Calculated properties

| compound | space group | experimental value | functional | volume [Å^3/atom] |
|---|---|---|---|---|
| AuSb₂As | #25 | - | r²SCAN | 24.0 |
| Tl₂Se₅ | #12 | - | r²SCAN+rVV10 | 27.6 |
| RbCrP₂O₇ | #14 | volume = 13.28 Å³/atom (298 K, diffraction) | r²SCAN+U | 13.4 |
| ScAgAl | P-62m | - | r²SCAN | 18.6 |
| Rb₂KMg₂F₇ | #139 | - | r²SCAN | 14.7 |
| MoNiB | #11 | - | r²SCAN | 10.2 |
| RaLaCl4 | C2/c | - | r²SCAN+rVV10 | 30.7 |
| Ca3Co4Si4 | I-43m | - | r²SCAN | 16.2 |